Computed values

Calculations on a 2D form of hafnium oxide (HfO₂) (biaxial in-plane strain ε = +1.2%) with DFT (PBE) (remark: without LO-TO splitting) yield a top optical phonon of 532 cm-1.
Calculations on indium vanadium oxide (InVO₄) (No. 119) with DFT (PBE) (remark: doubtful: the gap is so narrow that the bands may be crossed or inverted) yield a calculated band gap of 0.10 eV.
Calculations on indium silver oxide (InAg₃O₂) (No. 64) with DFT-LDA yield a volume of 17.7 Å³/atom.
Calculations on tantalum molybdenum selenide (TaMo₃Se₈) (No. 44) ((010) biaxial strain, ε = +0.5%) with PBE+D3(BJ) (remark: doubtful) yield a density of states within about 0.4 eV of the Fermi level of 0.267 states/eV per atom.
With DFT (PBE), we obtain for Li₁₆Sb₂N₈O (No. 148) a mean electron mass of 0.43 m_e.
Calculations on magnesium cadmium calcium selenide (MgCdCa₈Se₁₀) (No. 156) with DFT (PBEsol) yield an energy of formation of -1.65 eV/atom.
With GW (G₀W₀@PBE), we obtain for magnesium zinc oxide (MgZn₂O₃) (No. 164) ((0001) biaxial strain, ε = +1.5%) a calculated band gap of 3.28 eV. Experimentally, MgZn2O3 (alloy, P63mc) has a band gap of 3.99 eV (film, optical transmission).
Calculations on rhombohedral perovskite LaMnO₃ with DFT (PBE) yield a volume of 12.2 Å³/atom. In the lab, it shows a volume of 11.80 Å³/atom (diffraction).
Calculations on Cs2InYBr6 (Fm-3m) (on the lattice of Cs2NaYBr6) with DFT (PBE) yield a calculated band gap of 2.21 eV.
Calculations on CoSiSb (No. 61) with DFT (PBE) yield a largest spin moment on one atom of 0.000 μB.
Calculations on Ni₃IrGe₂Si₂ (No. 107) (uniaxial strain ε = -2% along [110]) with CHGNet 0.3.0 (machine-learned potential) yield an energy relative to the unstrained cell of -0.198 meV/atom and a uniaxial stress, positive in tension of 0.228 GPa.
With PET-OMat-S (machine-learned potential), we obtain for the Fe-Ir-Pd-Ni compound Fe₂IrPdNi₄ (No. 47) (remark: without LO-TO splitting) a top optical phonon of 254 cm-1.
Calculations on ZrMoO5 (I4mm) (at 8 GPa) with DFT (PBEsol) yield a mean electron mass of 0.41 m_e.
With DFT (PBEsol), we obtain for tantalum niobium carbide (TaNbC) (No. 156) (uniaxial strain ε = +2% along [11̄00]) a mean transverse strain of -0.524 %.
Calculations on tin silicide (Sn₃Si) (No. 115) with r2SCAN meta-GGA yield a volume of 31.2 Å³/atom.
With DFT (PBEsol), we obtain for lead tin telluride (PbSn₄Te₅) (No. 139) a lattice constant a of 4.473 Å, a lattice constant c of 31.59 Å, a density of 6.935 g/cm³, a mean distance to the nearest neighbour of 3.140 Å, a shortest distance from Sn to its first shell of neighbours of 3.127 Å and a longest distance from Sn to its first shell of neighbours of 3.168 Å.
Calculations on beta-NiZn (No. 221) with DFT (PBE) (remark: without LO-TO splitting) yield a top optical phonon of 234 cm-1.
With DFT (PBE), we obtain for gallium aluminum oxide (GaAl₃O₆) (No. 148) (R3̄ site ordering, fraction of unlike pairs = 50%) a density of 4.508 g/cm³, a mean distance to the nearest neighbour of 1.883 Å, a lattice constant a of 4.872 Å and a lattice constant c of 26.52 Å.
With rev-vdW-DF2, we obtain for cadmium scandium telluride (CdSc₄Te₇) (No. 164) a density of 5.547 g/cm³, a mean distance to the nearest neighbour of 2.896 Å, a lattice constant a of 4.147 Å, a lattice constant c of 23.83 Å and a mean distance from the Cd site to its 6 nearest neighbours of 3.013 Å.
With DFT (PBEsol), we obtain for lanthanum yttrium scandium oxide (LaYSc₂O₆) (No. 164) an energy of formation of -3.57 eV/atom.
Calculations on AgH₄AsO₄ (No. 10) with MACE-MPA-0+D3(BJ) (machine-learned potential) (remark: without LO-TO splitting) yield a top optical phonon of 3676 cm-1.
Calculations on Ga₄P₃As (No. 121) with PET-OMAD-S (machine-learned potential) yield a shear modulus (Hill average) of 42.91 GPa, a Young's modulus (Hill average) of 107.8 GPa, an elastic constant C11 of 112.0 GPa, an elastic constant C12 of 54.23 GPa, an elastic constant C13 of 54.73 GPa and an elastic constant C33 of 111.5 GPa.
Calculations on SnYSbS₄ (No. 119) with PET-MAD-S 1.6 (machine-learned potential) yield an energy of formation of -0.99 eV/atom.
Calculations on TiSnS4 (I-4m2) with DFT (PBE) yield a lowest optical phonon at the zone centre (negative if imaginary) of -55.85 cm⁻¹.
Calculations on InAl2P3 (P3m1) with PBE+D4 yield a mean electron mass of 0.36 m_e.
Calculations on SiGe (R3m) with DFT (PBEsol) yield a density of 3.929 g/cm³, a mean distance to the nearest neighbour of 2.385 Å, a lattice constant a of 3.921 Å, a lattice constant c of 47.96 Å and a mean distance from the Ge site to its 4 nearest neighbours of 2.411 Å.
With AM05, we obtain for tungsten molybdenum sulfide (W₃MoS₈) (No. 187) a calculated smallest direct gap of 1.512 eV. When Mo0.25W0.75S2 (alloy, P63/mmc) is measured, the band gap is 2.27 eV (1 layer, 300 K, scanning tunnelling spectroscopy).
Calculations on lanthanum titanium iron oxide (La₂TiFeO₆) (No. 123) with PET-OMat-S (machine-learned potential) yield a volume of 12.2 Å³/atom.
With SCAN, we obtain for Zn₄SeTe₃ (No. 121) (remark: doubtful: it includes the strain energy of another functional's geometry) an energy of formation of -0.54 eV/atom.
With GFN1-xTB (tight binding), we obtain for Ge₅C₃ (No. 156) a lowest optical phonon at the zone centre (negative if imaginary) of 46.08 cm⁻¹.
With r2SCAN meta-GGA, we obtain for the Cu-Al compound CuAl₂ (No. 139) (keeping the RuAl₂ lattice) an elastic constant C44 of 45.96 GPa.
With r2SCAN meta-GGA, we obtain for In4Al2N5P (P3m1) an energy of formation of -0.39 eV/atom.